Calculated properties

scheelite strontium tungstate (I41/a) was studied in PET-OMAD-S (machine-learned potential), where its bulk elastic modulus equals 70 GPa. Experiment gives it a bulk modulus of 63 GPa (scheelite, powder, ADXRD in diamond-anvil cell).
Within DFT (PBE), TiAl (P-6m2) is found to have a DOS near EF (about ±0.2 eV) of 1.279 states/eV per atom, a ⟨vF⟩ of 2.884 10⁵ m/s, a direction-averaged ωp of 4.568 eV, a free-carrier plasma energy in the ab plane of 5.003 eV, a Drude plasma frequency for light polarized along c of 3.539 eV and a ρ0λ averaged over transport directions of 7.932 10⁻¹⁶ Ω m².
C2GeSi (R3m) was studied in DFT (PBEsol), where its volume equals 12 Å³/atom.
rock-salt lithium iodide was studied in PBE+D3, where its volume equals 26 Å³/atom. When it is measured, the volume is 27.00 Å³/atom (diffraction).
ZnSiN2 (P3m1) (+2% biaxial strain in the (10-10) plane) was studied in DFT (PBE), where its volume equals 11 Å³/atom.
CuAl (P-6m2) was studied in r2SCAN meta-GGA, where its formation enthalpy equals -0.1 eV/atom. Experiment gives CuAl (C2/m) a formation enthalpy of -9.5 kcal/mol, or -0.206 eV/atom (298 K).
WC-type niobium mononitride was studied in DFT (PBE), where its volume equals 11 Å³/atom. Experiment gives it a volume of 10.44 Å³/atom (diffraction).
Within DFT (PBEsol), C2Re (P63/mmc) is found to have a density ρ of 12.23 g cm⁻³, an average nearest-neighbor distance ⟨dNN⟩ of 2.116 Å, a lattice parameter along the a axis of 3.138 Å, a unit-cell parameter c of 6.698 Å and an avg. NN distance at the C site (3 neighbors) of 2.116 Å.
hcp Ag (P63/mmc) was studied in r2SCAN meta-GGA, where its resistivity–mean free path product in the basal plane equals 8.271 10⁻¹⁶ Ω m² and its c-axis resistivity scaling figure of merit (ρ0λ) equals 8.880 10⁻¹⁶ Ω m².
Within DFT (PBEsol), CsO (cesium peroxide) (P63/mmc) is found to have a G_VRH of 4.45 GPa, a VRH Young's modulus of 12.63 GPa, a C11 of 46.45 GPa, a C12 of 45.70 GPa and a C13 of 14.09 GPa.
rock-salt tin arsenide (uniaxially strained by +1% along [001]) was studied in r2SCAN meta-GGA, where its e-ph resistivity at 300 K (I ∥ ab) equals 9.582 μΩ-cm, its phonon-limited electrical resistivity ρc at 300 K equals 11.42 μΩ-cm, its dimensionless electron–phonon coupling λel-ph equals 0.588 and its electron mean free path at 300 K equals 9.686 nm. In the lab, unstrained SnAs (Fm-3m) shows a resistivity of 50 μΩ cm (298 K) and an electron–phonon coupling constant of 0.66 (single crystal, by McMillan's formula, inverted McMillan equation from Tc and calorimetric Debye temperature).
NiAs-type scandium monotelluride was studied in DFT (PBEsol), where its lattice parameter along the a axis equals 4.042 Å, its unit-cell parameter c equals 6.939 Å, its density ρ equals 5.836 g cm⁻³, its average nearest-neighbor distance ⟨dNN⟩ equals 2.908 Å, its smallest first-neighbour distance of tellurium equals 2.908 Å and its maximum first-shell Te–neighbour separation r_max equals 2.908 Å. As measured, it has a = 4.13, c = 6.749 Å (NiAs type) and a density of 5.65 g/cm³ (hexagonal, 298 K).